Computed values

According to r2SCAN, monoclinic CsPrW₂O₈ [C2/c] has a volume of 15 Å³/atom.
According to r2SCAN, orthorhombic Y₄Ni₂C₅ [Pmm2] has a volume of 14 Å³/atom.
According to r2SCAN, SrAlOsO5 [C2/c] has a volume of 13 Å³/atom.
At the r2SCAN level, rhombohedral La₂YCu₂Al₇ [R-3m] shows a volume of 19 Å³/atom.
At the r2SCAN level, Y3Mg3IrZn2 [P-62m] shows a volume of 22 Å³/atom.
At the r2SCAN level, cubic MgNbRuAl [F-43m] shows a volume of 15 Å³/atom.
Experiment gives PdC8O2N2H10I2 (P-1) a volume of 13.64 Å³/atom (293 K, diffraction). According to r2SCAN+rVV10, triclinic PdC₈O₂N₂H₁₀I₂ [P-1] has a volume of 13 Å³/atom.
At the r2SCAN+U level, triclinic TlMn₂SnO₆ [P1] shows a volume of 12 Å³/atom.